{"compound": "HfCoSi", "space_group": "P4/nmm", "system": "Co-site Ni, site fraction 1/8", "method": "r²SCAN", "lattice constant a [Å]": 3.701, "lattice constant c [Å]": 6.337, "mean distance from the doped site to its 4 nearest neighbours [Å]": 2.331, "change in volume per atom [%]": 0.013}
{"compound": "Ge₃Si", "space_group": "P3", "system": "Si-site Sb (site 1 of 3), dopant: Sb, 16.7%", "method": "HSE06", "calculated widest gap near the Fermi level [eV]": 0.448, "calculated gap between filled and empty levels [eV]": 0.000}
{"compound": "powellite (calcium molybdate)", "system": "Mo-site Co, site fraction 1/4", "experiment": "undoped CaMoO4 (tetragonal scheelite, I41/a): band gap = 4.5 eV (single crystal, optical absorption)", "method": "HSE06", "remark": "doubtful", "calculated widest gap near the Fermi level [eV]": 2.068}
{"compound": "TaWMo₂N₄", "space_group": "P3̄m1", "method": "LDA", "density of states within about 0.4 eV of the Fermi level [states/eV per atom]": 0.373}
{"compound": "(101̄0)-oriented beta-strontium cyanamide surface", "system": "5.7 Å thick film", "method": "HISS", "calculated smallest direct gap [eV]": 2.119}
{"compound": "MnFe3Co2", "space_group": "Cmmm", "system": "(100) surface, 7.9 Å film", "method": "HSEsol", "net moment [μB per atom]": 2.8}
{"compound": "Mg6In2N", "space_group": "P4/mmm", "system": "Al substituting for In, 1 in 8", "method": "PBEsol", "density of states within about 0.4 eV of the Fermi level [states/eV per atom]": 0.324}
{"compound": "Sc₆Ga₂N", "space_group": "Fm3̄m", "method": "PET-MAD-S 1.6 (machine-learned potential)", "remark": "without LO-TO splitting", "top optical phonon [cm⁻¹]": 505}
{"compound": "(100)-oriented Ti₂TaNbN₄ surface", "space_group": "I4/mmm", "system": "6.5 Å thick film", "method": "PBEsol", "surface energy [J/m²]": 1.5}
{"compound": "PtTeSe4", "space_group": "P-1", "system": "sheet, 1 layer", "method": "optB88-vdW", "remark": "doubtful", "mean electron mass [electron masses]": 0.55}
{"compound": "(100)-oriented BaIrNiAs₂ surface", "space_group": "I4̄m2", "system": "10.0 Å thick film", "method": "r²SCAN", "density of states within about 0.2 eV of the Fermi level [states/eV per atom]": 0.631}
{"compound": "LaPt₅Sb", "space_group": "P1̄", "system": "neutral Sb-on-Pt antisite defect (site 1 of 5), 42-atom supercell, referenced to the pure elements", "method": "PBEsol", "defect formation energy [eV]": -0.1}
{"compound": "iron vanadate", "space_group": "Imma", "experiment": "FeVO4 (P-1): ordered moment = 4.51 μB (for Fe, the largest of three sites, along the ellipse's major axis, at 2 K, by neutron diffraction)", "method": "SCAN+rVV10", "largest spin moment on one atom [μB]": 4.054}
{"compound": "(101̄0)-oriented Fe₂Co₃Ga surface", "space_group": "P3̄m1", "system": "10.3 Å thick film", "method": "LDA", "remark": "doubtful: it includes the strain energy of another functional's geometry", "surface energy [J/m²]": 3.2}
{"compound": "Sc2VC2", "space_group": "C2/c", "system": "(110) surface, 9.1 Å film", "method": "PBEsol", "work function [eV]": 2.6}
{"compound": "Ga₂AlSb₃", "space_group": "P6₃mc", "system": "neutral Al vacancy defect, 36-atom supercell, referenced to the pure elements", "method": "r²SCAN+D3(BJ)-ATM", "remark": "doubtful", "defect formation energy [eV]": 2.6}